DFT results

Task: estimate the DFT (PBEsol) result for WCd2ZnN4 (space group Pc, no. 7).
Answer: cell volume per atom 14.1 Å³ per atom

Task: estimate the HSE06 hybrid DFT result for CrZr4N5(010) (space group Immm, no. 71) (6.8 Å film).
Answer: net spin moment 0.31 μB/atom

Q: What does PET-OMAD-S (machine-learned potential) give for a neutral selenium-on-sulfur antisite defect (Se_S) (site 2 of 3) in ZnCd3S3Se (space group P3m1, no. 156) (32-atom cell, from the pure elements)?
A: The E_f is 0.21 eV.

Q: What does DFT (PBEsol) give for As substituting for P in LaIrP (space group I41md) (1 in 10)?
A: The electronic density of states near the Fermi level (within about 0.4 eV) is 0.605 states/eV per atom.

Task: estimate the DFT-LDA result for SnSi5C6 (space group P31m, no. 157).
Answer: theoretical band gap 2.35 eV

Task: estimate the DFT (PBEsol) result for a neutral chlorine monovacancy (V_Cl) in lithium chloride (space group Immm, no. 71) (under +1.5% of biaxial strain in the (110) plane, 54-atom cell).
Answer: net spin magnetization integrated over the cell 1 μB and maximum spin magnetic moment on a single atom 0.023 μB

Task: estimate the LAK result for Ti2HfSrBa2O9 (space group Cmmm, no. 65) (remark: doubtful: it includes the strain energy of another functional's geometry).
Answer: ΔE_mix vs. Cmmm Ba2SrTi3O9 and Cmmm Ba2SrHf3O9 8.174 meV per atom

Experimentally, Mo2C (phase not stated) has a work function of 4.74 eV.
Task: estimate the revPBE result for molybdenum hemicarbide(001) (space group Pbcn, no. 60) (10.4 Å film).
Answer: work function Φ 3.15 eV

Task: estimate the HSE06@PBE result for nitrogen substituting for oxygen (N_O) (site 3 of 8) in SnSiO4 (space group P2_1, no. 4) (1 in 16).
Answer: theoretical HOMO-LUMO energy gap ΔEHL 2.819 eV and maximum spin magnetic moment on a single atom 0.278 μB

Q: What does PBE+D3(BJ) give for a two-dimensional structure of TaBiSe4 (space group Cm, no. 8) (1 layer)?
A: The electronic density of states near the Fermi level (within about 0.2 eV) is 0.262 states/eV per atom.

Q: What does MACE-MPA-0 (machine-learned potential) give for CoRh(010) (space group Amm2, no. 38) (3.7 Å film)?
A: The surface energy per unit area is 2.23 J/m^2.

Task: estimate the DFT (PBE) result for magnesium substituting for lithium (Mg_Li) in ferroelectric lithium metaniobate (1 in 8).
Answer: substitutional energy 0.08 eV

Task: estimate the SCAN result for Al2GaPAs2(11-20) (space group P3m1, no. 156) (5.9 Å film).
Answer: ionization potential 5.60 eV

Experimentally, bulk CuI (F-43m) has a band gap of 2.95 eV.
Q: What does PBE+D3(BJ) give for a two-dimensional structure of copper monoiodide (space group P3m1, no. 156) (3 layers)?
A: The theoretical band gap is 1.73 eV.

Task: estimate the DFT-LDA result for AlScN2(110) (space group P4/mmm, no. 123) (8.7 Å film).
Answer: ionization potential 3.85 eV

Q: What does optB88-vdW give for the (11-20) surface of AuCu3OS (space group R3m) (13.1 Å film)?
A: The theoretical band gap is 0.93 eV.